formula, method, result, experiment
KTP-type RbTiO5As, revPBE+D3, volume 15.2 Å³ per atom, "volume = 14.89 Å³/atom (295 K, diffraction)"
B1 HoN, r2SCAN+D3, lattice constant a 4.835 Å, a = 4.877 Å (NaCl type)